Simulation summary

[r2SCAN meta-GGA] Ga4PN2Sb (space group Pm, #6): volume per atom = 16.7 Å3/atom
[DFT (PBEsol)] RhZnAl4 (space group I41/amd, #141): volume per atom = 16.9 Å3/atom
[r2SCAN meta-GGA] Ba2AgAuO4 (space group C2/m, #12): volume per atom = 18.0 Å3/atom
[OFR2] SrNiAuAg (space group R3m): volume per atom = 22.1 Å3/atom
[DFT (PBEsol)] zinc-blende beryllia, at 4 GPa: volume per atom = 6.7 Å3/atom; vs lab value: BeO (P63mc) at ambient pressure: volume 6.90 Å³/atom (diffraction)
[SevenNet-0 (machine-learned potential)] Zn3CoN (space group P4/mmm, #123): volume per atom = 12.3 Å3/atom
[r2SCAN meta-GGA] Mg4Cd2Te3S3 (space group P1, #1): volume per atom = 28.5 Å3/atom
[SCAN] Sc3PtO (space group Pm-3m): volume per atom = 15.9 Å3/atom